According to r2SCAN meta-GGA, TiTaRh5Pt (space group Pmm2) (on the lattice of TiTaCo5Pt) has a density of states within about 0.2 eV of the Fermi energy of 0.400 states/eV per atom, a Voigt–Reuss–Hill shear modulus of 264.4 GPa, a Hill Young's modulus E_H of 688.1 GPa, a polycrystalline Poisson's ratio ν (Hill average) of 0.301, a longitudinal sound speed in the polycrystalline material of 7.589 km s⁻¹ and a shear sound speed (polycrystalline) of 4.045 km s⁻¹.
According to PBEsol+D3, N (space group P1̄) has a calculated band gap of 6.61 eV. In the lab, N2 (Pa-3) shows an optical gap of 8.5 eV (film, 6 K, VUV absorption).
At the optB86b-vdW level, TlFeSe₂ (thallium iron selenide) (space group C2/m) (uniaxially strained by -2% along [010]) (remark: not the ground state; doubtful) shows a density of states within about 0.2 eV of the Fermi energy of 0.691 states/eV per atom.
According to SCAN, the Ir-Ga-Al compound IrGa₂Al₆ (space group P6̄2m) (remark: doubtful: it includes the strain energy of another functional's geometry) has a formation energy of -0.36 eV/atom.